| Formula | Symmetry | System | Method | Remark | Result | experiment |
|---|---|---|---|---|---|---|
| Ca<sub>2</sub>ZnTe<sub>2</sub>S | Immm, No. 71 | - | SevenNet-0 (machine-learned potential) | - | mean atomic volume 27.9 Å³ per atom | - |
| HfVPt2 | Imma | - | DFT (PBEsol) | doubtful: the cell and its end members may not have kept one structure | ΔE<sub>mix</sub> vs. P4/nmm HfPt and P4/nmm VPt 53.90 meV/atom | - |
| In<sub>4</sub>Al<sub>2</sub>NSb<sub>5</sub> | Pm, No. 6 | - | r2SCAN meta-GGA | - | a-axis length 7.557 Å; cell length b 4.358 Å; c lattice constant 10.68 Å; volumetric mass density 5.365 g/cc; mean nearest-neighbour (NN) spacing 2.539 Å; lattice angle β of the conventional cell 90.37 ° | - |
| rubidium gallium fluoride (Rb<sub>2</sub>GaF<sub>5</sub>) | P4/mmm, No. 123 | - | DFT (PBEsol) | - | average electron effective mass 0.57 mₑ | - |
| Ba<sub>2</sub>Bi<sub>2</sub>O<sub>2</sub>Te<sub>3</sub> | C2/m, No. 12 | on the lattice of Ba2Bi2O2Se3 | r2SCAN meta-GGA | - | lowest optical phonon frequency at Γ (imaginary shown as negative) 59.60 cm⁻¹; one-third of the trace of the high-frequency dielectric tensor 11.13; n<sub>avg</sub> (long-wavelength limit, mean over directions) 3.336 | - |
| Re2S3Te | Pm | - | r2SCAN+D3(BJ) | - | E<sub>f</sub> -0.37 eV per atom | - |
| In2Ga6Se7S | P3m1 | - | optB86b-vdW | - | orientationally averaged effective hole mass (harmonic average) 0.243 mₑ | - |
| Ca-Ag compound Ca<sub>4</sub>Ag | I4/m, No. 87 | - | HSE06 hybrid DFT | - | E<sub>f</sub> -0.09 eV per atom | - |
| beryllium magnesium zinc telluride (BeMgZn<sub>2</sub>Te<sub>4</sub>) | P-42m, No. 111 | - | r2SCAN meta-GGA | - | orientationally averaged effective hole mass (harmonic average) 0.430 mₑ; Γ-point frequency of the computational cell's topmost phonon branch 401.4 cm⁻¹; ΔE<sub>mix</sub> vs. P-43m BeZn<sub>3</sub>Te<sub>4</sub> and P-43m BeMg<sub>3</sub>Te<sub>4</sub> 13.42 meV/atom | - |
| platinum diselenide | R-3m, No. 166 | at 1 GPa | optB88-vdW | - | mean atomic volume 22.8 Å³ per atom | PtSe2 (P-3m1) at ambient pressure: volume = 20.18 Å³/atom (diffraction) |
| gray tin (tin) | - | -0.5% biaxial strain in the (110) plane | mBEEF | - | mean atomic volume 35.0 Å³ per atom | unstrained Sn (Fd-3m): volume = 34.19 Å³/atom (diffraction) |
| Mg2YNi2 | I4/mmm | - | HISS | - | mean density of states in a window of roughly ±0.2 eV centred on E<sub>F</sub> 0.430 states/eV per atom | - |
| Rb2MnI4 | I4/mmm | -0.75% biaxial strain in the (001) plane | DFT (PBEsol) | - | total magnetic moment per atom 0.00 μB/atom | - |
| Ca-Pd-Ag compound CaPdAg<sub>4</sub> | F-43m, No. 216 | +1% biaxial strain in the (111) plane | DFT-LDA | - | mean atomic volume 17.9 Å³ per atom | - |
| Nb-V-Pd compound NbVPd<sub>2</sub> | P4/mmm, No. 123 | - | r2SCAN meta-GGA | - | volumetric mass density 9.870 g/cc; mean nearest-neighbour (NN) spacing 2.725 Å; a-axis length 3.854 Å; c lattice constant 4.041 Å; ⟨d⟩ from the V site to its 12 NNs 2.770 Å | - |
| InB<sub>3</sub>N<sub>2</sub>As<sub>2</sub> | Amm2, No. 38 | - | GFN1-xTB (tight binding) | doubtful: it relaxed to a cell whose proportions differ from the given one's by over 8% | mean atomic volume 14.2 Å³ per atom | - |
| Rh-Ni compound Rh<sub>2</sub>Ni<sub>3</sub> | I4/mmm, No. 139 | - | r2SCAN+rVV10 | doubtful: it includes the strain energy of another functional's geometry | E<sub>f</sub> 0.03 eV per atom | - |
| barium aluminum tantalate | Fm-3m, No. 225 | - | r2SCAN meta-GGA | - | average electron effective mass 0.92 mₑ | - |
| zirconium cobalt silicide (ZrCoSi<sub>2</sub>) | R-3m, No. 166 | - | MS2 | - | E<sub>f</sub> -0.62 eV per atom | - |
| ordered La<sub>3</sub>CuSi<sub>0.5</sub>Ge<sub>0.5</sub>Se<sub>7</sub> | P3, No. 143 | -3.6% uniaxial strain along [1-100], other dimensions held | r2SCAN meta-GGA | - | mean nearest-neighbour (NN) spacing 2.480 Å; min. Ge–1NN distance 2.321 Å; maximum first-shell bond length around germanium 2.371 Å | - |
| KRbNaBiF<sub>6</sub> | F-43m, No. 216 | - | r2SCAN meta-GGA | without LO-TO splitting | top zone-centre optical mode 488 cm⁻¹ | - |
| BaSrHf2O6 | Imm2 | - | DFT (PBEsol) | doubtful: two programs disagree under PBEsol | lowest optical phonon frequency at Γ (imaginary shown as negative) 11.66 cm⁻¹ | - |
| LaRuGe2 | R-3m | on the lattice of LaNiGe2 | HSE06 hybrid DFT | - | lowest optical phonon frequency at Γ (imaginary shown as negative) 81.82 cm⁻¹ | - |
| Ni-In compound Ni<sub>3</sub>In | Pm-3m, No. 221 | +2.4% uniaxial strain along [001], other dimensions held | WC | - | mean density of states in a window of roughly ±0.2 eV centred on E<sub>F</sub> 1.046 states/eV per atom; average Fermi velocity 2.269 10⁵ m/s; spin polarization P close to the Fermi level -49.20 %; maximum spin magnetic moment on a single atom 0.264 μ_B | - |
| GeCl<sub>3</sub> | R-3, No. 148 | on the lattice of SiCl3 | HISS | - | calculated band gap E<sub>g</sub> 5.45 eV | - |
| niobium carbide (Nb<sub>3</sub>C<sub>2</sub>) | P-3m1, No. 164 | - | r2SCAN meta-GGA | - | mean atomic volume 13.1 Å³ per atom | - |
| CuAu-ordered copper aluminum diselenide | - | - | rev-vdW-DF2 | doubtful: it includes the strain energy of another functional's geometry | energy difference ΔE with respect to the I-42d phase 89.17 meV/atom | - |
| TaMo8 | I4/mmm | at 1.5 GPa | M11-L | - | mean density of states in a window of roughly ±0.2 eV centred on E<sub>F</sub> 0.450 states/eV per atom | - |
| rhenium molybdenum boride (ReMoB<sub>2</sub>) | Amm2, No. 38 | on the lattice of ReCrB2 | HSE06 hybrid DFT | without LO-TO splitting | top zone-centre optical mode 842 cm⁻¹ | - |
| RbClF | I4/mmm | - | PBEsol+D3(BJ) | - | E<sub>f</sub> -2.16 eV per atom | - |
| V<sub>2</sub>CN | P3m1, No. 156 | on the lattice of Ta2CN | MGGAC | - | total magnetic moment per atom 0.75 μB/atom | - |
| cubic cadmium selenide | F-43m, No. 216 | +2% biaxial strain in the (110) plane, other dimensions held | PBE0 | - | calculated lowest direct bandgap 1.728 eV | unstrained CdSe (zincblende, F-43m): band gap = 1.7 eV (300 K) |